Calculated properties

Co10Ge3Si7 in #4
functional: r2SCAN
shear modulus G: 116 GPa
Young's modulus: 296 GPa

SnTiO4 in #13
functional: r2SCAN
shear modulus G: 97 GPa
Young's modulus: 253 GPa

CaNiFeO9P2 in #62
functional: r²SCAN+U
shear modulus G: 44 GPa
Young's modulus: 116 GPa

CdCoO3 in Pnma
functional: r2SCAN
shear modulus G: 62 GPa
Young's modulus: 162 GPa

Mn5Si3-type Ti5Si3
functional: PBEsol
shear modulus G: 100 GPa
Young's modulus: 245 GPa
measured: shear modulus 96 GPa (single crystal, Hill average of elastic constants measured by resonance), Young's modulus 225 GPa (Mn5Si3 type)

CaNiAs in I41md
functional: r²SCAN+rVV10
shear modulus G: 45 GPa
Young's modulus: 115 GPa

Ru2LaSiN in #63
functional: r2SCAN
shear modulus G: 79 GPa
Young's modulus: 208 GPa

V3MnO7 in #62
functional: r²SCAN+U
shear modulus G: 39 GPa
Young's modulus: 102 GPa